* AsS2Tl [P21/c]: PBE+D3 (remark: D3 may have made this false) V/N 26.9 Å³/atom [experimental value: volume 25.76 Å³/atom (diffraction)]
* Pd2ZrGa [Fm-3m]: vdW-DF3-opt2 V/N 16.5 Å³/atom
* B31 NiSi: r2SCANh V/N 11.8 Å³/atom [experimental value: volume 12.15 Å³/atom (diffraction)]
* Ca3Cr2Si3O12 [Ia-3d]: r2SCAN+U V/N 10.8 Å³/atom [experimental value: volume 10.79 Å³/atom (diffraction)]
* MgZn2-type HfMn2: vdW-DF-cx V/N 13.6 Å³/atom [experimental value: volume 14.79 Å³/atom (diffraction)]
* wurtzite MgTe [P63mc]: r2SCAN0 V/N 33.5 Å³/atom [experimental value: volume 32.42 Å³/atom (diffraction)]
* RbPb2Cl5 [P21/c]: r2SCAN+rVV10 V/N 27.7 Å³/atom
* Ni3P [I-4]: PET-OMat (a learned potential that was trained on PBE), at its own relaxed structure and not DFT's V/N 10.9 Å³/atom [experimental value: volume 10.98 Å³/atom (diffraction)]
* chalcopyrite CuFeS2: LAK V/N 19.2 Å³/atom [experimental value: volume 18.22 Å³/atom (diffraction)]
* CdCl2-type Cl2Co: MS2 V/N 22.5 Å³/atom [experimental value: volume 21.09 Å³/atom (diffraction)]
* alpha-O2Sb: PBE0 V/N 13.0 Å³/atom [experimental value: volume 12.90 Å³/atom (diffraction)]
* K3SmAs2S8 [C2/c]: r2SCAN+D3 V/N 26.9 Å³/atom [experimental value: volume 27.49 Å³/atom (220 K, diffraction)]
* LaOs4Sb12 [Im-3]: PBE0 V/N 23.7 Å³/atom
* α-Si3Ta5: HSE06 V/N 15.7 Å³/atom [experimental value: volume 15.76 Å³/atom (diffraction)]
* CePt [Cmcm]: RPBE V/N 24.4 Å³/atom [experimental value: volume 23.78 Å³/atom (diffraction)]
* hexagonal perovskite Ba3MgO9Sb2: r²SCAN V/N 14.3 Å³/atom [experimental value: volume 14.21 Å³/atom (diffraction)]